Calculated properties

Al2PSb [P-4m2]; PBEsol on HSE06 bands+SOC (remark: doubtful); hole mobility at 300 K (along c): 456.1 cm²/(V s)
orthorhombic C3Si2Zr [Imm2, orthorhombic]; PET-OMat-S (machine-learned potential) (remark: without LO-TO splitting); highest zone-center phonon frequency: 774 cm⁻¹
monoclinic Al2As4Sr3 [C2/c, monoclinic], at a pressure of 1.5 GPa; r2SCAN; volume: 26.2 Å³ per atom
rhombohedral GaRuSr2 [R3m, rhombohedral]; PBEsol; resistivity at 300 K: 31.4 μΩ cm
Sc2Te [I4/mmm], +3% biaxial strain in the (001) plane; HISS; computed band gap: 0.00 eV
rhombohedral HfO3Zn [R3c, rhombohedral], keeping the ZnGeO3 lattice; r2SCAN; lowest optical phonon at the zone centre (negative if imaginary): 135.7 cm⁻¹; mean electronic relative permittivity: 4.425; long-wavelength refractive index (mean over directions): 2.103; birefringence (extraordinary less ordinary index): -0.084
hexagonal Au2LaZn3 [P6/mmm, hexagonal], keeping the LaRh2Zn3 lattice; PBEsol; resistivity times mean free path, ρλ (along c): 8.113 10⁻¹⁶ Ω m²
monoclinic Mo2NTa [C2/m, monoclinic]; r2SCAN; lowest optical phonon at the zone centre (negative if imaginary): 125.0 cm⁻¹
trigonal HfSe6TaTi [P3m1, trigonal]; vdW-DF3-opt2; density of states within about 0.2 eV of the Fermi level: 0.379 states/eV per atom
2H-tungsten disulfide [P63/mmc, hexagonal]; PET-OMAD-S+D3(BJ) (machine-learned potential); volume: 16.5 Å³ per atom [measured: volume = 17.68 Å³/atom (diffraction)]
triclinic GeN8Sn3Zn4 [P1, triclinic], at a pressure of 10 GPa; HSE06; lowest optical phonon at the zone centre (negative if imaginary): 104.4 cm⁻¹
hexagonal AsCdNa [P-6m2, hexagonal]; mBEEF; density of states within about 0.2 eV of the Fermi level: 0.084 states/eV per atom
CdAt2 [R-3m], at 0.5 GPa; HSE06+D3; lattice constant a: 4.344 Å; lattice constant c: 21.16 Å; density: 7.672 g/cm³; mean distance to the nearest neighbour: 3.074 Å; shortest distance from Cd to its first shell of neighbours: 3.074 Å; longest distance from Cd to its first shell of neighbours: 3.074 Å
rhombohedral CuPd2Sn4 [R-3m, rhombohedral], +3.6% shear deformation between [0001] and [1-100]; WC; density of states within about 0.2 eV of the Fermi level: 0.375 states/eV per atom; energy relative to the unstrained cell: 3.308 meV/atom; shear stress: 1.406 GPa
Au3Cu [Cmmm]; EAM (force field); volume: 15.8 Å³ per atom [measured: Au3Cu (Pm-3m): volume = 17.07 Å³/atom (diffraction)]
trigonal Ag2CoInPd [P3m1, trigonal], +2.4% (0001) biaxial strain; PBEsol+DMFT; computed band gap: 0.00 eV
CsPdBr3 [C2/m], +1.5% biaxial strain in the (100) plane; r2SCAN; longest distance from Br to its first shell of neighbours: 2.468 Å; strain normal to the (100) plane: -1.572 %
cubic Co4Ga3Hf [Im-3m, cubic]; r2SCAN; net magnetic moment: 0.19 μB per atom
monoclinic yttrium niobate [P2/c, monoclinic]; PET-OMat-S (machine-learned potential); volume: 12.6 Å³ per atom [measured: YNbO4 (C2/c): volume = 12.36 Å³/atom (diffraction)]
Mg2AlB6 [R-3m]; PET-OMAD-S (machine-learned potential); transverse speed of sound in a polycrystal: 6.661 km/s; elastic Debye temperature: 1049 K
rhombohedral Co3NiSi4 [R3, rhombohedral]; PBEsol; resistivity at 300 K: 26.6 μΩ cm
tetragonal F4KSc [P4/mmm, tetragonal], keeping the ScAgF4 lattice; PBEsol (remark: without LO-TO splitting); highest zone-center phonon frequency: 483 cm⁻¹
cubic GePb4Sn3 [P-43m, cubic]; PET-OMat-S (machine-learned potential); shear modulus (Hill average): 11.38 GPa; Young's modulus (Hill average): 30.42 GPa; elastic constant C11: 40.69 GPa; elastic constant C12: 26.08 GPa; elastic constant C44: 15.32 GPa; Poisson's ratio (Hill average): 0.336
tetragonal Al3Ru [P42/mnm, tetragonal]; B1WC; computed band gap: 0.76 eV